- halite (common salt), ε = +2% along [001], all other strain components zero: revPBE (remark: without LO-TO splitting) highest phonon wavenumber at q = 0 (without LO–TO splitting) 132 cm⁻¹; vs measured: NaCl (Fm-3m): highest zone-centre phonon = 164 cm⁻¹ (film, far-infrared transmission)